DFT results

formula, space group, theory, volume [Å³/atom], experiment
CaGeO2(OH)2, No. 43, r²SCAN, 10, -
GaNbO4, No. 12, r2SCAN+rVV10, 12, GaNbO4 (C2): volume = 12.59 Å³/atom (diffraction)
YPtP, No. 187, r²SCAN, 19, -
Y2ZnSi3, No. 187, PBEsol, 18, -
Hf2NBr2, No. 164, r2SCAN+rVV10, 19, -
KAsO2, No. 57, r²SCAN, 18, volume = 18.03 Å³/atom (diffraction)
BiI3, C2/m, r2SCAN+D4, 44, BiI3 (R-3): volume = 42.23 Å³/atom (diffraction)
HfSeS, F-43m, r²SCAN, 25, -
NbNiSi, No. 62, r²SCAN, 13, -
MgPH, No. 5, r2SCAN+rVV10, 17, -
ThSiS, No. 139, r2SCAN+rVV10, 22, -
OsRh, P-6m2, r²SCAN, 14, -
2H-NbS2, -, rev-vdW-DF2, 19, -
Mg2TlGa, No. 225, PBEsol, 21, -
Ba3CdN, P63/mmc, PBEsol, 35, -
Bi4Te5S, P-6m2, HSE06+D3, 31, -
Cs2K8U5O20, No. 139, r2SCAN+rVV10, 18, -
Zn2P2S6, No. 12, r2SCAN+D4, 20, -
KTi2N3, P-3m1, PBEsol, 11, -
LuNiB4, No. 65, r²SCAN, 9, -
SrAu3Hg2, No. 191, r²SCAN, 23, -
LaZn11, No. 141, r²SCAN, 16, -
ThRhP, No. 109, r²SCAN, 20, -
ThRh6As4, No. 187, r²SCAN, 16, -
Hf2ZrGeO8, No. 121, r²SCAN, 11, -
Rb2HfF6, No. 164, r2SCAN+rVV10, 17, volume = 17.43 Å³/atom (diffraction)
Li2CaSi3, No. 63, PBEsol, 17, -
CuAuS, No. 227, r²SCAN, 23, -
LaReSi2, No. 63, PBEsol, 19, -
ScCu2Zn2Ga, No. 65, r²SCAN, 15, -
SrHf3S6, No. 12, PBEsol, 23, -
PbBr2, No. 225, r²SCAN, 33, PbBr2 (Pnma): volume = 30.34 Å³/atom (diffraction)